Simulation summary

In the lab, YAlO3 (P63/mmc) shows a volume of 12.34 Å³/atom (diffraction). With PBEsol, we obtain for rhombohedral yttrium monoaluminate in R3̄c a volume per atom of 10 Å^3/atom.
When As2O3 (P21/c) is measured, the volume is 16.25 Å³/atom (100 K, diffraction). With PET-OMAD-S+D3(BJ) (machine-learned potential), we obtain for orthorhombic arsenious oxide in Pccn a volume per atom of 14 Å^3/atom.
With PBE, we obtain for rhombohedral scandium indium nitride (Sc₆InN₇) in R3̄m a volume per atom of 12 Å^3/atom.
With PBE, we obtain for tetragonal Li₃AgCl₃Br in I4mm (-1% uniaxial strain along [110]) a volume per atom of 20 Å^3/atom.
With rigid-ion Morse (force field), we obtain for rhombohedral Mg₂GeSiO₆ in R3 (+2% biaxial strain in the (0001) plane) a volume per atom of 10 Å^3/atom.
In the lab, RbBr (Fm-3m) at ambient pressure shows a volume of 40.65 Å³/atom (diffraction). Calculations on rock-salt RbBr in Fm-3m (at 2 GPa) with LAK yield a volume per atom of 37 Å^3/atom.
Measurements on CoFe (Pm-3m) find a volume of 11.66 Å³/atom (diffraction). Calculations on B2 CoFe in Pm3̄m with r2SCAN+rVV10 yield a volume per atom of 11 Å^3/atom.
With PBEsol, we obtain for tetragonal indium lithium oxide (InLiO) in P4/mmm (-0.75% biaxial strain in the (001) plane) a volume per atom of 13 Å^3/atom.
With PBE, we obtain for rhombohedral strontium chromium carbide (Sr₅Cr₂C₆) in R3̄m a volume per atom of 20 Å^3/atom.
Calculations on trigonal TiTa intermetallic in P3̄m1 with PBE yield a volume per atom of 18 Å^3/atom.
Calculations on rhombohedral lithium platinum palladium fluoride (Li₄PtPdF₁₂) in R3̄m with PBE yield a volume per atom of 14 Å^3/atom.
Calculations on monoclinic tantalum niobium sulfide (TaNbS₅) in P2₁/m with PBE yield a volume per atom of 30 Å^3/atom.
Calculations on rhombohedral Pb₇S₄Se₃ in R3̄m (+1.5% uniaxial strain along [0001]) with PET-OMat-S (machine-learned potential) yield a volume per atom of 28 Å^3/atom.
With MACE-MPA-0 (machine-learned potential), we obtain for hexagonal ruthenium gold cadmium germanide (Ru₂Au₂CdGe) in P6̄m2 a volume per atom of 16 Å^3/atom.
With PBE, we obtain for NaAuBr3 in C2/m a volume per atom of 32 Å^3/atom.
In the lab, Fe (Im-3m) shows a volume of 11.70 Å³/atom (8 K, diffraction). Calculations on ferrite (elemental iron) with PBE yield a volume per atom of 11 Å^3/atom.
In experiments on TiSe2 (P-3m1) at ambient pressure, the volume is 21.60 Å³/atom (diffraction). Calculations on tetragonal titanium(IV) selenide in P4₂/nmc (at 4 GPa) with PET-MAD-S 1.6 (machine-learned potential) yield a volume per atom of 21 Å^3/atom.
When In (I4/mmm) is measured, the volume is 26.02 Å³/atom (diffraction). Calculations on In in Fm-3m with r2SCAN yield a volume per atom of 26 Å^3/atom.
Calculations on trigonal Al₃PAs₂ in P3m1 with PBE+D3(BJ) yield a volume per atom of 22 Å^3/atom.
With PET-OMat-S (machine-learned potential), we obtain for trigonal Al₈NAs₄Sb₃ in P3m1 a volume per atom of 24 Å^3/atom.
Calculations on tetragonal Y₂RhZn intermetallic in P4/mmm with PBE yield a volume per atom of 22 Å^3/atom.
Experiment gives Sr2VO4 (I4/mmm) a volume of 13.22 Å³/atom (diffraction). With PBEsol, we obtain for alpha-Sr₂VO₄ in I4/mmm a volume per atom of 13 Å^3/atom.
Calculations on LiSbTe2 in P-3m1 with r2SCAN yield a volume per atom of 29 Å^3/atom.
Calculations on orthorhombic Si₂CGe in Pmn2₁ (+0.75% biaxial strain in the (001) plane) with PET-MAD-S 1.6 (machine-learned potential) yield a volume per atom of 15 Å^3/atom.